Computed values

Cd3SeS2 in Cmc2_1, (110) face, 6.3 Å thick film | HSE06@PBE | calculated bandgap 2.8 eV
wurtzite MgTe in P63mc, (10-10) surface, 11.9 Å film | HSE06@PBE | calculated bandgap 3.3 eV; vs expt.: bulk MgTe (β, wurtzite, P63mc): band gap = 3.49 eV (direct)
TiSiO4 in Cmmm | r2SCAN meta-GGA | calculated bandgap 1.5 eV
InGaSeTe in Cm, sheet, 2 layers | rev-vdW-DF2 | calculated bandgap 0.7 eV
ordered Zn0.5Cd0.25Hg0.25Se in P-42m | HSE06 hybrid DFT | calculated bandgap 1.2 eV
tetragonal lithium indate, (100) face, 10.8 Å thick film | HSE06@PBE | calculated bandgap 3.2 eV; vs expt.: LiInO2 (I41/amd): optical gap = 4.0 eV (from a Tauc plot, at an unstated temperature, by diffuse reflectance, on a powder)
magnesium germanium nitride in R-3m | HSE03 | calculated bandgap 3.5 eV; vs expt.: MgGeN2 (Pna21): band gap = 4.28 eV (film, optical transmittance)
ordered Zr0.5Hf0.5C in R-3m, (10-10) face, 3.8 Å thick film | DFT (PBEsol) | calculated bandgap 0.4 eV
GaIn2As3 in P3m1, (11-20) face, 4.2 Å thick film | PBE+D3 | calculated bandgap 1.7 eV
SnSi5C6 in Cm | WC | calculated bandgap 0.8 eV
GeSi2N4 in P2_1/m, (010) face, 4.4 Å thick film | DFT (PBEsol) | calculated bandgap 0.7 eV
SnCuMg in F-43m, (110) face, 8.7 Å thick film | DFT (PBEsol) | calculated bandgap 0.0 eV
rhombohedral germanium(II) selenide in R3m, 2D slab, 1L | DFT-LDA | calculated bandgap 2.3 eV; vs expt.: GeSe (Pnma): band gap = 1.26 eV (nanostructure, 4 layers, diffuse reflectance)
diantimony triselenide in Pnma | PBE0@PBE (remark: doubtful: the k-points may have missed a band edge, or a crossing of bands) | calculated bandgap 1.9 eV; vs expt.: band gap = 1.2 eV (orthorhombic, 0 K, approximate)
Ba2TiSnO6 in P4/mmm | HSE03 | calculated bandgap 3.8 eV
ordered Na0.5Li0.5Cl in P4/mmm, (110) face, 8.1 Å thick film | r2SCAN meta-GGA | calculated bandgap 6.2 eV
ordered Sb2Se1.5Te1.5 in C2/m, (010) face, 8.3 Å thick film | HSE06 hybrid DFT | calculated bandgap 1.4 eV; vs expt.: bulk Sb2Se1.5Te1.5 (alloy): optical gap = 0.09 eV (optical properties)
CuZr2 in I4/mmm, (110) surface, 6.8 Å film | DFT (PBEsol) | calculated bandgap 0.0 eV; vs expt.: bulk CuZr2 (I4/mmm): band gap = 0 eV (a metal, no gap)
MoNaO2 in R-3m, (11-20) face, 4.2 Å thick film | r2SCAN meta-GGA | calculated bandgap 0.0 eV
dibismuth tritelluride in R-3m, 2D slab, 2L | LDA (VWN) | calculated bandgap 0.5 eV; vs expt.: Bi2Te3 (R-3m): band gap = 0.5 eV (film, 1 layer, In situ ARPES)
CdZnSeTe in P3m1, (11-20) surface, 8.5 Å film | HSEsol | calculated bandgap 2.4 eV
TaHf2C3 in I4/mmm, (001) face, 13.6 Å thick film | DFT (PBEsol) | calculated bandgap 0.0 eV
Cu2Ca3O4Cl2 in I4/mmm, (101) face, 11.4 Å thick film | DFT-LDA | calculated bandgap 0.0 eV; vs expt.: bulk Cu2Ca3O4Cl2 (I4/mmm): band gap = 1.4 eV (single crystal, 77 K, scanning tunnelling spectroscopy)
BaZnAsF in P4/nmm, (100) surface, 4.2 Å film | DFT (PBEsol) | calculated bandgap 1.0 eV